| formula | space group | system | method | remark | result | expt. |
|---|---|---|---|---|---|---|
| SrAu2Zn | R-3m | on the lattice of SrRh2Zn | SevenNet-l3i5 (machine-learned potential) | - | frequency of the lowest Γ-point optical mode (negative values denote imaginary frequencies) 45.27 1/cm | - |
| ordered CdS$_{0.5}$Te$_{0.5}$ | #115 | [100] axis strained uniaxially by +2.4% | HSE06 | - | calculated lowest direct band-gap energy E$_{dir}$ 1.327 eV | - |
| VAg | #129 | - | TM | - | volume per atom 15.1 Å³/atom | - |
| Mn3Si | Fm-3m | -3.6% uniaxial strain along [001] | PBEsol | doubtful | calculated band gap 0.00 eV | unstrained Mn3Si (Fm-3m): band gap = 0 eV (a metal, no gap) |
| ordered Ga$_{0.75}$Al$_{0.25}$N | #25 | - | rVV10 | doubtful: it includes the strain energy of another functional's geometry | heat of formation -0.75 eV atom⁻¹ | - |
| IrPt$_{5}$Ni$_{3}$ | #157 | - | TASK | - | net spin moment 0.63 μ_B/atom | - |
| Ba$_{2}$AuIn$_{3}$ | #8 | pressurized to 4 GPa | PBEsol | - | volume per atom 27.2 Å³/atom | - |
| Li$_{2}$GeSe$_{2}$Te | #44 | - | PET-OMAD-S (machine-learned potential) | - | bulk modulus 27 GPa | - |
| IrPt$_{2}$Sn | #123 | - | HSE06 | - | heat of formation -0.36 eV atom⁻¹ | - |
| SrMg$_{2}$Sb$_{2}$O$_{8}$ | #148 | - | AM05 | - | average electron effective mass 0.35 m_0 | - |
| KBTiO$_{4}$ | #82 | - | PET-OMat-S (machine-learned potential) | doubtful: the cell is unstable against strain in DFT | bulk modulus 55 GPa | - |
| AlGaS$_{3}$ | #9 | - | r²SCAN | - | average nearest-neighbor distance around Ga (CN = 4) 2.292 Å; average nearest-neighbor distance around Al (CN = 4) 2.268 Å | - |